Calculated properties

GGA-PBEsol gives Al4La (I4/mmm) (remark: without LO-TO splitting) a highest-frequency Γ mode without LO–TO splitting of 379 cm-1.
GGA-PBEsol predicts that Sn4S5 (I4/m) (remark: without LO-TO splitting) has a highest-frequency Γ mode without LO–TO splitting of 202 cm-1.
GGA-PBEsol gives CdMgSi2P4 (I-4) (remark: without LO-TO splitting) a highest-frequency Γ mode without LO–TO splitting of 477 cm-1.
r²SCAN predicts that Sr2SH2 (I4/mmm) (remark: without LO-TO splitting) has a highest-frequency Γ mode without LO–TO splitting of 983 cm-1.
GGA-PBEsol predicts that Ga3Ti4 (P6/mmm) (remark: without LO-TO splitting) has a highest-frequency Γ mode without LO–TO splitting of 327 cm-1.
r²SCAN gives Mg2BN2Cl (C2/c) (remark: without LO-TO splitting) a highest-frequency Γ mode without LO–TO splitting of 1765 cm-1.
r²SCAN+D3(BJ)-ATM predicts that ZnTe (P63mc) (remark: without LO-TO splitting) has a highest-frequency Γ mode without LO–TO splitting of 206 cm-1. Measurements on ZnTe (zinc blende, F-43m) find a highest zone-centre phonon of 177 cm⁻¹ (single crystal, 300 K, off-resonance Raman).
PET-OMAD-S (machine-learned potential) gives Al5Ru3 (I4mm) (remark: without LO-TO splitting) a highest-frequency Γ mode without LO–TO splitting of 406 cm-1.
HSE gives Y3NiGa3Si2 (P-62m) (remark: without LO-TO splitting) a highest-frequency Γ mode without LO–TO splitting of 327 cm-1.
PET-OMat-S (machine-learned potential) predicts that Ga2MoVZr2 (P-4m2) (remark: without LO-TO splitting) has a highest-frequency Γ mode without LO–TO splitting of 250 cm-1.
GGA-PBEsol gives LuOBr (P4/nmm) (remark: without LO-TO splitting) a highest-frequency Γ mode without LO–TO splitting of 575 cm-1.
PET-OMat-S (machine-learned potential) predicts that Ba3STe2 (P-3m1) (remark: without LO-TO splitting) has a highest-frequency Γ mode without LO–TO splitting of 178 cm-1.